Computed values

Calculations on claudetite (As₂O₃) (P2₁/c) with HSE06 yield a calculated lowest direct bandgap of 5.27 eV. Experimentally, As2O3 (P21/c) has a band gap of 4.0 eV (monoclinic).
With r2SCAN, we obtain for SrCa₅Sn₃ (P3m1) a density of 3.22 g/cc, an E_hull (compound itself excluded from the hull) of 37 meV atom⁻¹ and a cohesion energy of 3.19 eV per atom.
With r2SCAN, we obtain for NaYS₄ (P4/nbm) a calculated band gap of 1.32 eV.
With HSE06, we obtain for TlLuF₄ (Pbcm) a calculated band gap of 5.52 eV.
Calculations on LaFeI5Br (P1) with r2SCAN+U+rVV10 yield a highest magnetic moment on any atom of 3.90 μ_B, a μ0M of 0.00 T and an energetic preference for ferromagnetism over the lowest-lying alternative ordering of -6 meV per magnetic atom.
Calculations on VCrReMn (P4/nmm) (spin-paired calculation) with r2SCAN yield a shear elastic modulus of 137 GPa and a Young modulus of 354 GPa.
Calculations on inverse perovskite LiBaH₃ with AFQMC on cohesion (against r2SCAN) yield a ΔE_coh (AFQMC − DFT) of 0.00 eV per atom.
With r2SCAN, we obtain for K₂S₂O₇ (P1) a density of 2.37 g/cc and an E_hull (compound itself excluded from the hull) of 18 meV atom⁻¹. As measured, K2S2O7 (C2/c) has a density of 2.512 g/cm³ (298 K).
With r2SCAN, we obtain for Li2O2 (Pnnm) an atomic volume of 8.9 A^3/atom. When Li2O2 (P63/mmc) is measured, the volume is 8.47 Å³/atom (diffraction).
With PBE, we obtain for Cs₂NaLuH₆ (Fm3̄m) an atomic volume of 19.5 A^3/atom.
Calculations on YAlTeO₆ (P312) with an optimally tuned hybrid with spin-orbit coupling yield a calculated band gap of 6.85 eV.
With r2SCAN, we obtain for TiCuAl₂ (P4/mmm) a shear elastic modulus of 83 GPa and a Young modulus of 205 GPa.
With r2SCAN, we obtain for Sr₂OsO₅ (C2/m) an exothermicity of the CO₂ uptake reaction of 1.74 eV per molecule and a CO₂ uptake by weight in the first reaction step of 4.0 %.
Calculations on FeRuTe4 (P2/m) with r2SCAN yield an atomic volume of 22.2 A^3/atom.
With the RPA on formation and cohesion (on PBEsol's orbitals), we obtain for cubic perovskite BaZrO₃ a RPA cohesive energy of 6.54 eV per atom.
Calculations on La₃NbO₇ (Cmcm) with r2SCAN yield a ΔEf of -3.58 eV per atom.
Calculations on K₂MgCrF₆ (Cmmm) with r2SCAN+U yield a density of 3.28 g/cc.
Calculations on BaSrSi₂O₆ (P2₁) with r2SCAN yield an atomic volume of 15.1 A^3/atom.
Calculations on CaNiGe₃ (I4mm) with r2SCAN yield a density of 5.83 g/cc, an E_hull (compound itself excluded from the hull) of 15 meV atom⁻¹, a cohesion energy of 4.12 eV per atom and a total DOS at the Fermi energy of 0.31 per eV per atom.
Calculations on KFe2S2 (I4/mmm) with r2SCAN+rVV10 yield a net spin moment of 0.00 μB/atom.
With r2SCAN, we obtain for L12 ScIr₃ a density of 17.16 g/cc, a cohesion energy of 7.01 eV per atom and a total DOS at the Fermi energy of 1.07 per eV per atom.
With r2SCAN, we obtain for YNb₂Mo₂Fe₈ (P6/mmm) (remark: the magnetic order is undecided) a net spin moment of 0.00 μB/atom.
With HSE06, we obtain for Rb₂LiInI₆ (Fm3̄m) a calculated lowest direct bandgap of 1.29 eV.
Calculations on Mn₂Co₄InSb (P4/mmm) with PBE yield an atomic volume of 13.4 A^3/atom.